Formula & Symmetry & Functional & Remark & Result & experiment \\
\hline
Nowotny–Juza MgLiAs & - & HSE06 & - & calculated smallest valence-to-conduction band separation at the same k-point 2.52 eV; calculated band gap with SOC 1.84 eV & - \\
tetragonal CaCs$_2$H$_4$ & I4/mmm, No. 139 & HSE06 & - & calculated smallest valence-to-conduction band separation at the same k-point 4.08 eV; calculated band gap with SOC 4.05 eV & - \\
cubic CuLiTe & F$\bar{4}$3m, No. 216 & r2SCANh & - & calculated smallest valence-to-conduction band separation at the same k-point 2.14 eV; calculated band gap with SOC 1.79 eV; crystallographic density D$_x$ 5.81 g/cc; energy above the lowest-energy combination of other phases -3 meV/atom & - \\
rhombohedral Bi$_2$GeTe$_4$ & R$\bar{3}$m, No. 166 & HSE06 & - & calculated smallest valence-to-conduction band separation at the same k-point 0.83 eV & band gap = 0.19 eV (trigonal) \\
LaNb(PO4)2(SO4) & Cc & HSE06 & - & calculated smallest valence-to-conduction band separation at the same k-point 4.06 eV & - \\
alpha'-Sr$_2$SiO$_4$ & - & HSE06 & - & calculated smallest valence-to-conduction band separation at the same k-point 6.21 eV; calculated band gap with SOC 6.21 eV; crystallographic density D$_x$ 4.54 g/cc; energy above the lowest-energy combination of other phases 9 meV/atom & density = 4.5 g/cm³ (orthorhombic, 298 K) \\
tetragonal Ga$_2$BiSe$_4$ & P4/nnc, No. 126 & HSE06 & - & calculated smallest valence-to-conduction band separation at the same k-point 2.84 eV; calculated band gap with SOC 2.02 eV & - \\
rhombohedral Ca$_3$Na$_2$Cl$_8$ & R$\bar{3}$m, No. 166 & r2SCAN & - & calculated smallest valence-to-conduction band separation at the same k-point 6.20 eV & - \\
AgSbSe & Pnma & r2SCAN+rVV10 & - & calculated smallest valence-to-conduction band separation at the same k-point 0.16 eV & - \\
orthorhombic Ti$_2$Ca$_3$O$_7$ & Cmc2$_1$, No. 36 & HSE06 & - & calculated smallest valence-to-conduction band separation at the same k-point 4.16 eV; crystallographic density D$_x$ 3.83 g/cc; energy above the lowest-energy combination of other phases 25 meV/atom & band gap = 3.94 eV (single crystal, 300 K, optical absorption), density = 3.75 g/cm³ (annealed at 1200 C) \\
monoclinic CsCO$_2$N$_5$ & C2/c, No. 15 & HSE06 & - & calculated smallest valence-to-conduction band separation at the same k-point 4.30 eV & - \\
tetragonal ordered Mg$_{0.25}$Hg$_{0.25}$Zn$_{0.5}$S & I$\bar{4}$2m, No. 121 & r2SCANh & - & calculated smallest valence-to-conduction band separation at the same k-point 2.69 eV; calculated band gap with SOC 2.67 eV; crystallographic density D$_x$ 4.62 g/cc; energy above the lowest-energy combination of other phases 29 meV/atom & - \\
BaAg2SnS4 & I222 & HSE06 & - & calculated smallest valence-to-conduction band separation at the same k-point 2.10 eV; calculated band gap with SOC 1.42 eV; crystallographic density D$_x$ 4.86 g/cc; energy above the lowest-energy combination of other phases -48 meV/atom & band gap = 1.77 eV (orthorhombic, single crystal), density = 5.003 g/cm³ (orthorhombic, single crystal, X-ray density) \\
monoclinic UMgPb$_2$O$_6$ & P2$_1$/c, No. 14 & HSE06 & - & calculated smallest valence-to-conduction band separation at the same k-point 2.81 eV & - \\
wolframite-type TaScO$_4$ & - & HSE06 & - & calculated smallest valence-to-conduction band separation at the same k-point 5.83 eV; crystallographic density D$_x$ 6.91 g/cc; energy above the lowest-energy combination of other phases -68 meV/atom & - \\
tetragonal AgHoTe$_2$ & P$\bar{4}$2$_1$m, No. 113 & HSE06 & 4f levels left out & calculated smallest valence-to-conduction band separation at the same k-point 1.46 eV; calculated band gap with SOC 1.38 eV & - \\
CuIn3P2Te2 & P-4m2 & HSE06 & - & calculated smallest valence-to-conduction band separation at the same k-point 0.81 eV & - \\
orthorhombic NiZnGeO$_4$ & Pnma, No. 62 & HSE06 & - & calculated smallest valence-to-conduction band separation at the same k-point 3.82 eV; crystallographic density D$_x$ 5.68 g/cc; energy above the lowest-energy combination of other phases 91 meV/atom & - \\
Rb(O2)3 & C2/c & HSE06 & - & calculated smallest valence-to-conduction band separation at the same k-point 1.14 eV; calculated band gap with SOC 1.02 eV & - \\
HgAl2Se2 & R-3m & HSE06 & - & calculated smallest valence-to-conduction band separation at the same k-point 1.90 eV & - \\
zinc-blende CdTe & - & r2SCAN+rVV10 & - & calculated smallest valence-to-conduction band separation at the same k-point 1.17 eV & band gap = 1.44 eV \\
orthorhombic PtAgAsS$_2$ & Cmc2$_1$, No. 36 & HSE06 & - & calculated smallest valence-to-conduction band separation at the same k-point 1.14 eV; calculated band gap with SOC 0.69 eV & - \\
orthorhombic InHg$_2$CuS$_4$ & Pmn2$_1$, No. 31 & HSE06 & - & calculated smallest valence-to-conduction band separation at the same k-point 0.72 eV & - \\
triclinic InZn$_3$CuS$_5$ & P1, No. 1 & HSE06 & - & calculated smallest valence-to-conduction band separation at the same k-point 2.15 eV; calculated band gap with SOC 2.14 eV & - \\